DFT results

Calculations on the (0001) face of Bi2Mg2Ca (P-3m1, no. 164) (15.2 Å thick) with PBE yield a surface energy of 0.48 J m-2. With PBE, we obtain for O_N (next to 3 V) in V3Ga3N8 (P-6, no. 174) (1 out of 16) (remark: doubtful: it includes the strain energy of another functional's geometry) an energy of substitution of -2.09 eV. With PBEsol, we obtain for NbAg2LiS4 (P-42m, no. 111) a bulk modulus B of 21 GPa. Calculations on the (11-20) face of Pb3SSeTe (P3m1, no. 156) (8.9 Å thick) with PBE yield an ionization potential (IP) of 4.77 eV. With PBE+D3(BJ), we obtain for Ga_Cd (next to 6 Se) in Cd3SSe2 (P-3m1, no. 164) (1 out of 12) an energy of substitution of -0.07 eV. With PBE, we obtain for a neutral Ti-on-Nb antisite in TiTaNbC3 (I4mm) (30-atom cell) an electronic density of states near the Fermi level (within about 0.4 eV) of 0.325 states/eV per atom. With LDA, we obtain for the (0001) surface of RuCo2 (P-3m1) (6.2 Å film) a net spin moment of 0.83 μB per atom. Calculations on Cs4PBr (R-3m, no. 166) with PET-OMat-S (machine-learned potential) yield a volume of 54.4 Å³ per atom. Calculations on Al2PN (P-4m2, no. 115) with PBE (remark: doubtful) yield an electronic density of states near the Fermi level (within about 0.4 eV) of 0.088 states/eV per atom. Calculations on Ta2GeSe (Imm2, no. 44) with PBE yield a volume of 17.7 Å³ per atom. Experimentally, bulk WP2 (Cmc21) has a band gap of 0 eV (a metal, no gap). With LDA, we obtain for the (010) face of beta-tungsten diphosphide (16.6 Å thick) a theoretical band-gap energy of 0.00 eV. With PBEsol, we obtain for Ni2Co3 (C2/m, no. 12) an E_f of 0.00 eV per atom. With r2SCAN, we obtain for the (010) face of orthorhombic molybdenum nickel boride (9.0 Å thick) an electronic density of states near the Fermi level (within about 0.2 eV) of 0.433 states/eV per atom. With PBE, we obtain for Al4Sb3As (P-43m, no. 215) (remark: doubtful: the k-mesh, or the interpolation on it, may be too coarse) an εs of 13.5. With PBEsol, we obtain for the (010) face of VHf2CN2 (Imm2, no. 44) (6.6 Å thick) a theoretical band-gap energy of 0.00 eV. Experiment gives bulk SiC (2H, P63mc) a band gap of 3.3 eV (298 K, indirect, approximate). With WC, we obtain for the (10-10) face of wurtzite silicon carbide (film thickness: 16.0 Å, termination: H) a theoretical band-gap energy of 2.40 eV. Calculations on Al2AgNiRu (I4mm, no. 107) with PBE yield an electronic density of states near the Fermi level (within about 0.4 eV) of 0.518 states/eV per atom. Calculations on SnPt2Se6 (R-3) with LDA (remark: doubtful: it includes the strain energy of another functional's geometry) yield an energy of mixing ΔE_mix (reference states: PtSe2 and SnSe2, both in space group P-3m1) of -34.27 meV atom⁻¹. Calculations on neutral V_N (next to 3 Ga and 1 Sc) in Al2ScGa3N6 (P31m, no. 157) (36-atom supercell) with PBE yield a highest spin magnetic moment among all atomic sites of 0.177 μB. Calculations on a neutral In-on-Ga antisite (site 2 of 3) in InGa3Te4 (P3m1) (32-atom cell) with PBE+D3(BJ) yield an average outward breathing displacement of the defect's nearest neighbours of 0.123 Å and a largest displacement of a host atom of 0.166 Å. With revPBE, we obtain for a neutral Mg vacancy in MgZnO2 (P-4m2) (32-atom cell) a total spin moment per cell of 2 μB and a highest spin magnetic moment among all atomic sites of 0.340 μB. Calculations on Sn_In in a sheet of InBiS3 (1 out of 7) with PBEsol yield a total spin moment per cell of 1 μB and a highest spin magnetic moment among all atomic sites of 0.155 μB. Calculations on WCoIr (Imma) with rVV10 (remark: doubtful: it includes the strain energy of another functional's geometry) yield an E_f of 0.10 eV per atom. With vdW-DF, we obtain for Si_Ga (site 2 of 2) in GaB2As3 (P3m1, no. 156) (doped with 25% silicon) an electronic density of states near the Fermi level (within about 0.4 eV) of 0.167 states/eV per atom. Calculations on P substituting for Ge in diamond-cubic Ge (Fd-3m) (1 in 54) with PBE (remark: doubtful) yield an energy of substitution of 0.13 eV. With r2SCAN, we obtain for O substituting for F in K2PtF6 (P-3m1) (16.7% O) a total spin moment per cell of 1 μB and a highest spin magnetic moment among all atomic sites of 0.639 μB. With revPBE, we obtain for SiGe5C6 (P31m, no. 157) (remark: doubtful: it includes the strain energy of another functional's geometry) an energy of mixing ΔE_mix (reference states: GeC and SiC, both in space group P-6m2) of 2.047 meV atom⁻¹. With SevenNet-l3i5 (machine-learned potential), we obtain for Zn_Al (site 2 of 2) in AlInN2 (P3m1, no. 156) (1 out of 8) an energy of substitution of 3.19 eV. Calculations on the (010) surface of ScCu2InO4 (C2/m) (4.9 Å film) with PBEsol yield a surface energy of 1.09 J m-2. With r2SCAN, we obtain for GeSi3O8 (Cmmm, no. 65) a lattice parameter a of 5.971 Å, a length of lattice vector b of 6.019 Å and a cell parameter along the c axis of 5.454 Å. With PBE, we obtain for the (010) surface of α-V2O5 (Pmmn) (11.6 Å film) an ionization potential (IP) of 6.61 eV. Calculations on the (110) surface of Mn2CoAu (P4/mmm) (6.3 Å film) with PBEsol (remark: not the ground state) yield an electronic density of states near the Fermi level (within about 0.2 eV) of 0.714 states/eV per atom and a spin polarisation in the vicinity of the Fermi level of -31.39 %.